formula & space group & system & method & remark & result & experiment \\
\hline
27R-carborundum & - & - & r2SCAN & - & volume 10.3 Å^3/atom & volume 10.34 Å³/atom (27-layer polytype, diffraction) \\
In₈N₇As & Cm & - & revPBE+D3(BJ) & - & DOS near EF (about ±0.4 eV) 0.057 states/eV per atom & - \\
wurtzite indium(III) phosphide & P6₃mc & - & PBE & - & effective mass of electrons 0.04 m_e & InP (P63mc): electron mass 0.093 m_e (nanostructure, in the basal plane, magneto-photoluminescence up to 29 T) \\
LuYZrTa & Pmm2 & at 2 GPa & PBE & - & DOS near EF (about ±0.2 eV) 1.012 states/eV per atom; ⟨vF⟩ 2.481 10⁵ m/s & - \\
Ga₂AlN₃ (gallium aluminum nitride) & I4̄m2 & - & HSE06@PBE & - & calculated VBM–CBM gap 3.77 eV & Ga2AlN3 (alloy, P63mc): band gap 4.09 eV (film, photoluminescence peak) \\
β-Ge3N4 & P63/m & +1.5% biaxial strain in the (0001) plane, other dimensions held & PET-MAD-S 1.6 (machine-learned potential) & - & strain energy 7.635 meV/atom; avg. in-plane stress (+ = tension) 6.417 GPa & - \\
Hf3Co3Ge2Si & P-62m & - & PW91 & doubtful: it includes the strain energy of another functional's geometry & enthalpy of formation -0.66 eV/atom & - \\
SnSiC2 & P63mc & -1% uniaxial strain along [0001] & PBE & - & strain energy 1.615 meV/atom; tension-positive uniaxial stress -3.877 GPa & - \\
Cd2Bi & Fd-3m & - & PBE & - & DOS near EF (about ±0.2 eV) 0.471 states/eV per atom & - \\
Ba₃Ti₂SnO₉ (barium titanium tin oxide) & Cmmm & uniaxially strained by -1.2% along [100] & r2SCAN+D3(BJ)-ATM & - & strain energy 1.739 meV/atom; tension-positive uniaxial stress -3.557 GPa & - \\
intermetallic PdNi₃ & Pmmm & - & EAM (force field) & - & polycrystalline shear modulus in the Voigt-Reuss-Hill approximation 56.94 GPa; Young's modulus E in the Hill approximation 151.7 GPa; Hill-averaged Poisson ratio 0.332; polycrystalline longitudinal elastic wave velocity vl 4.823 km s⁻¹; transverse acoustic velocity vT in polycrystalline form 2.417 km s⁻¹; Debye temperature from elastic constants 352.3 K & - \\
hafnium(IV) telluride & P3̄m1 & - & r2SCAN+rVV10 & - & DOS near EF (about ±0.2 eV) 0.152 states/eV per atom; ⟨vF⟩ 3.722 10⁵ m/s & - \\
Sr₂ZrSnO₆ (strontium zirconium tin oxide) & Pmm2 & - & HSE06@PBE & - & calculated smallest direct gap 4.760 eV & - \\
MnZn₇O₈ (manganese zinc oxide) & P3m1 & - & PBE+U & - & volume 12.6 Å^3/atom & - \\
Ti3V3GeSi2 & P-6 & - & LDA & - & DOS near EF (about ±0.2 eV) 1.176 states/eV per atom; max. atomic spin moment ms 0.000 Bohr magnetons & - \\
Sn₃SSe₅ & P3m1 & biaxially strained by +2% in the (0001) plane, cell otherwise fixed & HSE06@PBE & - & calculated smallest direct gap 1.215 eV & unstrained Sn3SSe5 (alloy, P-3m1): optical gap 1.41 eV (300 K, piezoreflectance) \\